## triclinic Ag₃AuZn₂O₈ (space group No. 2)
MACE-MPA-0 (machine-learned potential) results
formation energy per atom: -0.48 eV atom⁻¹

## trigonal MgCePd₂P₂ (space group No. 164)
HSE06 results
formation energy per atom: -1.17 eV atom⁻¹

## monoclinic Na₂GeN₂ (space group No. 12)
LDA results
remark: doubtful: it includes the strain energy of another functional's geometry
formation energy per atom: 0.05 eV atom⁻¹

## hexagonal Mg₆ZnGa₂ (space group No. 189)
r²SCAN results
formation energy per atom: -0.12 eV atom⁻¹

## hexagonal TiAgGa (space group No. 194)
MACE-MPA-0 (machine-learned potential) results
formation energy per atom: -0.18 eV atom⁻¹

## NiCo4Ga3 (space group P4/mmm)
PBEsol results
formation energy per atom: -0.21 eV atom⁻¹

## tetragonal Ni₁₂InSi₃ (space group No. 123)
BEEF-vdW results
formation energy per atom: -0.33 eV atom⁻¹

## Zr2CoPtCu2In2 (space group P-4m2)
LDA results
remark: doubtful: it includes the strain energy of another functional's geometry
formation energy per atom: -0.42 eV atom⁻¹

## hexagonal HgScAu (space group No. 194)
HSE06 results
formation energy per atom: -0.61 eV atom⁻¹

## cubic WIrCu₄ (space group No. 216)
HSE06 results
formation energy per atom: 0.21 eV atom⁻¹

## trigonal Ca₃Au₂Zn₂Sb₄ (space group No. 164)
PBEsol results
formation energy per atom: -0.64 eV atom⁻¹

## monoclinic In₄TeS₃ (space group No. 4)
vdW-DF-C09 results
remark: doubtful: it includes the strain energy of another functional's geometry
formation energy per atom: -0.53 eV atom⁻¹

## HfTi2Se6 (space group C2/m)
r2SCAN-L results
remark: doubtful: it includes the strain energy of another functional's geometry
formation energy per atom: -1.31 eV atom⁻¹

## trigonal ZrSnPtS₆ (space group No. 156)
revTPSS results
remark: doubtful: it includes the strain energy of another functional's geometry
formation energy per atom: -0.77 eV atom⁻¹

## cubic Ru₆CoCu (space group No. 200)
PBEsol results
formation energy per atom: 0.43 eV atom⁻¹

## cubic Ti₂MoNi (space group No. 225)
PBEsol results
formation energy per atom: -0.29 eV atom⁻¹

## rhombohedral Mg₅Se₄Te (space group No. 160)
r²SCAN results
formation energy per atom: -1.37 eV atom⁻¹

## tetragonal NbTaGe (space group No. 139)
WC results
remark: doubtful: it includes the strain energy of another functional's geometry
formation energy per atom: -0.33 eV atom⁻¹

## tetragonal BeZn₄S₃Se₂ (space group No. 119)
r²SCAN results
formation energy per atom: -0.94 eV atom⁻¹

## orthorhombic Hf₅Cr (space group No. 65)
LAK results
remark: doubtful: it includes the strain energy of another functional's geometry
formation energy per atom: 0.22 eV atom⁻¹

## orthorhombic Rb₂Ag₂HfS₄ (space group No. 21)
rMS-RPBEl results
formation energy per atom: -1.01 eV atom⁻¹

## triclinic Ni₂BrCl₃ (space group No. 2), P-1 order with 43% unlike pairs
LDA results
remark: doubtful: it includes the strain energy of another functional's geometry
formation energy per atom: -0.60 eV atom⁻¹

## tetragonal V₈W (space group No. 139)
PET-OMAD-S (machine-learned potential) results
formation energy per atom: -0.02 eV atom⁻¹

## orthorhombic Ti₂Ag (space group No. 65)
LDA results
remark: doubtful: it includes the strain energy of another functional's geometry
formation energy per atom: 0.07 eV atom⁻¹
lab value: Ti2Ag (I4/mmm): formation enthalpy = -6.901 kJ/mol (powder, direct synthesis calorimetry)

## rhombohedral Al₂B₃N₃P₂ (space group No. 160)
r2SCAN+rVV10 results
formation energy per atom: -0.50 eV atom⁻¹

## trigonal Co₆NiGe₄ (space group No. 156)
HSE06 results
remark: doubtful
formation energy per atom: -0.15 eV atom⁻¹

## cubic La₂FeAlSe₆ (space group No. 225)
r²SCAN results
formation energy per atom: -1.17 eV atom⁻¹

## tetragonal Al₅SiS₄ (space group No. 87)
PBEsol results
formation energy per atom: -0.54 eV atom⁻¹

## Ni4Cu5 (space group I4/mmm)
MACE-MPA-0 (machine-learned potential) results
formation energy per atom: 0.02 eV atom⁻¹

## Hf3FeRh2 (space group P4/mmm)
RPA@PBEsol results
remark: doubtful: it includes the strain energy of another functional's geometry
formation energy per atom: -0.64 eV atom⁻¹

## orthorhombic Sc₄Te₃Se (space group No. 65), Imma order with 42% unlike pairs
PET-MAD-S 1.6 (machine-learned potential) results
formation energy per atom: -1.43 eV atom⁻¹

## monoclinic HfTiSe₄ (space group No. 12)
rev-vdW-DF2 results
formation energy per atom: -1.23 eV atom⁻¹